Formula	Space group	System	Method	Remark	Atomic volume [A^3/atom]	measured
alpha-SnS	Pnma	-	DFT-LDA	-	23.0	volume 24.19 Å³/atom (diffraction)
beta-quartz germanium dioxide	P6222	-	rigid-ion Morse (force field)	-	17.1	GeO2 (P42/mnm): volume 9.22 Å³/atom (diffraction)
InGa2AlO6	R3	+0.75% biaxial strain in the (0001) plane	DFT (PBE)	-	10.5	-
trigonal silicon carbide	P3m1	-	DFT (PBEsol)	-	10.3	SiC (R3m): volume 10.33 Å³/atom (diffraction)
orthorhombic ordered PdGe0.5Si0.5	Pmn21	-	DFT (PBE)	-	16.0	-
orthorhombic K2BaSi4	Ima2	+0.75% biaxial strain in the (001) plane	CHGNet 0.3.0 (machine-learned potential)	doubtful: it relaxed to a cell whose proportions differ from the given one's by over 8%	30.7	-
rhombohedral Li4CaMgSn2	R-3m	-	vdW-DF-cx	-	19.9	-
tetragonal LaYAl2O6	I-42m	-	SevenNet-l3i5 (machine-learned potential)	-	10.8	-
hexagonal silica	P6222	+0.75% uniaxial strain along [1-100]	PET-OMat-S (machine-learned potential)	-	14.1	unstrained SiO2 (P6222): volume 13.23 Å³/atom (diffraction)
monoclinic In6Se7	P21/m	-	DFT (PBE)	-	27.2	In6Se7 (P21): volume 25.55 Å³/atom (diffraction)
orthorhombic iron vanadate	Immm	-	CHGNet 0.3.0 (machine-learned potential)	-	10.4	FeVO4 (Cmcm): volume 11.86 Å³/atom (diffraction)
monoclinic SrAg4PbO4	C2	-3% biaxial strain in the (010) plane	MACE-MPA-0 (machine-learned potential)	-	18.7	-
tetragonal InGa2AlP4	P-4m2	+3% uniaxial strain along [001]	GFN1-xTB (tight binding)	-	23.1	-
SnHfO4	Pnc2	-	AM05	-	12.1	-
theta-alumina	-	-	PET-MAD-S 1.6 (machine-learned potential)	-	9.4	volume 9.37 Å³/atom (diffraction)
monoclinic Ag3SiP7	P21/m	-	PET-OMat-S (machine-learned potential)	-	19.1	-
orthorhombic Ag4Cu3In3	Amm2	at 10 GPa	DFT (PBEsol)	-	15.5	-
trigonal GaAl2As3	P3m1	+0.8% uniaxial strain along [1-100]	MS2	-	23.1	-
trigonal AuCu2I3	P3m1	+1.2% uniaxial strain along [11-20]	DFT (PBEsol)	-	28.7	-
rhombohedral Nb3W3PtAl	R3	-	SevenNet-l3i5 (machine-learned potential)	-	16.7	-
orthorhombic lead selenide	Cmcm	-	rev-vdW-DF2	-	28.7	PbSe (Fm-3m): volume 28.67 Å³/atom (298 K, diffraction)
trigonal ReRu	P3m1	-3% biaxial strain in the (0001) plane	DFT (PBEsol)	-	13.4	-
trigonal RuIrAgCu	P3m1	-	MACE-MPA-0 (machine-learned potential)	-	14.6	-
Cu2ClBr	P3m1	-	PET-MAD-S 1.6 (machine-learned potential)	-	20.8	-
PbSnSbCl	Amm2	-	AM05	-	30.0	-
monoclinic RuCo	C2/m	-	MACE-MPA-0 (machine-learned potential)	-	12.3	-
rhombohedral Bi3SbS3Te3	R3m	-1% uniaxial strain along [1-100]	DFT-LDA	-	28.1	-
hexagonal LuIn2Bi2As	P-6m2	-	SCAN	-	36.0	-
fcc ruthenium	-	-	r2SCAN+rVV10	-	13.5	Ru (P63/mmc): volume 13.57 Å³/atom (diffraction)
hexagonal Na2OsSe4	P-62m	-	DFT (PBE)	-	22.3	-
Cu3NiAl4	R3	-	DFT (PBEsol)	-	12.9	-
cubic perovskite sodium tantalate	-	-	DFT-LDA	-	12.1	volume 12.15 Å³/atom (diffraction)